Simulation summary

compound & symmetry & case & functional & theoretical min. direct gap [eV] & lab value \\
\hline
Ti2Pd2GaSb & Ama2 & at 10 GPa & DFT-PBEsol & 0.645 & - \\
Y$_{2}$H$_{2}$FBr$_{3}$ & P3m1 & - & HSE06+D3 & 4.830 & - \\
C$_{6}$H$_{3}$I$_{2}$NO$_{3}$ & P$\bar{1}$ & - & evGW0@r²SCAN & 4.824 & - \\
B20 RuGe & P213 & - & DFT-HSE06 & 0.730 & band gap = 0.15 eV (B20 cubic, ceramic, electrical resistivity) \\
PtS$_{2}$Cl$_{6}$ & P$\bar{1}$ & 4 GPa & rev-vdW-DF2 & 1.566 & - \\
Mg$_{2}$LaBiO$_{6}$ & R3 & - & HSEsol & 3.480 & - \\
PN$_{2}$Cl$_{5}$ & P1 & 1.5 GPa & GW (G0W0 from HSE06) & 6.708 & - \\
CsRbMg2Bi2 & P4mm & - & QSGW & 1.374 & - \\